How well do first-principles methods describe C5H18N2O21Se6V3 (P1)?

Volume. In the lab it is 10.78 Å³/atom (100 K, diffraction) and 10.77 Å³/atom (100 K, diffraction). Calculations give 10.58 Å³/atom with r2SCAN+U+rVV10.